norbergite-type Al3BO6; r2SCAN+rVV10; cell volume per atom: 8.2 Å³ per atom
CsEuI2Br [P4/mbm]; r2SCAN+rVV10; cell volume per atom: 46.2 Å³ per atom
ScCo5 [P6/mmm]; PBE; cell volume per atom: 13.0 Å³ per atom
MgRh2H6 [I4/mmm]; r2SCAN; cell volume per atom: 8.9 Å³ per atom
mercurous nitrite [P21/c]; r2SCAN+rVV10; cell volume per atom: 16.1 Å³ per atom
Li6OS2 [Fm-3m]; PBE; cell volume per atom: 13.3 Å³ per atom
Cs2AlH2(BH4) [Cmcm], spin polarisation off; r2SCAN; cell volume per atom: 19.8 Å³ per atom
BeCN2 [P3221]; r2SCAN+rVV10; cell volume per atom: 8.5 Å³ per atom
Na2DyScSe4 [R-3m]; r2SCAN+rVV10; cell volume per atom: 23.8 Å³ per atom
Y2NiPbP [P63/mmc]; r2SCAN; cell volume per atom: 22.1 Å³ per atom
K3Mn2O8 [R-3m]; r2SCAN; cell volume per atom: 15.4 Å³ per atom
barium fluoride [Cmc21]; r2SCAN+rVV10; cell volume per atom: 16.8 Å³ per atom; vs experiment: BaF2 (Fm-3m): volume = 19.86 Å³/atom (diffraction)